Computed values

Within LDA (VWN), a sheet of TiVO4 (-0.8% biaxial strain in its plane) is found to have a net magnetization of 0.17 μB per atom.

rhombohedral CoNi (space group No. 166) was studied in PET-OMat-S (machine-learned potential), where its V/N equals 10.8 A^3/atom.

tetragonal Sr2TiSnO6 (space group No. 99) ((001) plane strained biaxially by +1.5%) was studied in DFT-LDA, where its strain-induced change in total energy equals 5.983 meV/atom and its average of the two in-plane principal stresses (tension taken as positive) equals 5.328 GPa.

SnSi3Ge4 (space group Pmm2) (-3% biaxial strain in the (001) plane) was studied in GFN1-xTB (tight binding), where its V/N equals 23.4 A^3/atom.

Within r²SCAN+rVV10, cinnabar-type HgO is found to have a calculated energy band gap of 1.39 eV. In the lab, HgO (Pnma) shows a band gap of 1.9 eV (powder).

BaAgBi (space group P63/mmc) was studied in DFT (PBEsol), where its V/N equals 32.1 A^3/atom. Experiment gives it a volume of 32.39 Å³/atom (diffraction).

Within DFT (r2SCAN), Li5Co2Fe5O12 (space group C2) is found to have a net magnetization of 1.29 μB per atom.

Within MACE-MPA-0+D3(BJ) (machine-learned potential), orthorhombic WMo3S8 (space group No. 25) is found to have a V/N of 17.9 A^3/atom.

cubic PbBrI (space group No. 216) (pressure: 4 GPa) was studied in PBE+D3(BJ), where its V/N equals 33.0 A^3/atom.

Within DFT (PBE), rhombohedral MgPbSSe (space group No. 160) (-2.4% biaxial strain in (11-20), no Poisson relaxation) is found to have a lowest optical phonon frequency at Γ (imaginary shown as negative) of 74.95 cm^-1.

trigonal GeSn2 (space group No. 164) (pressure: 4.5 GPa) was studied in DFT (PBE), where its density of states within about 0.2 eV of the Fermi energy equals 0.079 states/eV per atom.

Within rigid-ion Morse (force field), monoclinic MgZn3O4 (space group No. 6) ((010) plane strained biaxially by +1.5%) is found to have a V/N of 12.0 A^3/atom.

Within SevenNet-l3i5 (machine-learned potential), rhombohedral TlBiS2 (space group No. 166) is found to have a lowest optical phonon frequency at Γ (imaginary shown as negative) of 37.93 cm^-1.

Rb2KAsF6 (space group Fm-3m) was studied in DFT (r2SCAN) (remark: doubtful), where its electron effective mass m* equals 1.31 m_e.

Within DFT (PBE), cubic SrCaHf2O6 (space group No. 225) is found to have a calculated energy band gap of 3.70 eV.

Within PET-MAD-S 1.6 (machine-learned potential), hexagonal BaTiO3 (uniaxial strain ε = +1% along [1-100]) (remark: without LO-TO splitting) is found to have a highest optical phonon frequency at Γ of 772 cm^-1. In the lab, unstrained BaTiO3 (P4mm) shows a highest zone-centre phonon of 515 cm⁻¹ (single crystal, Raman).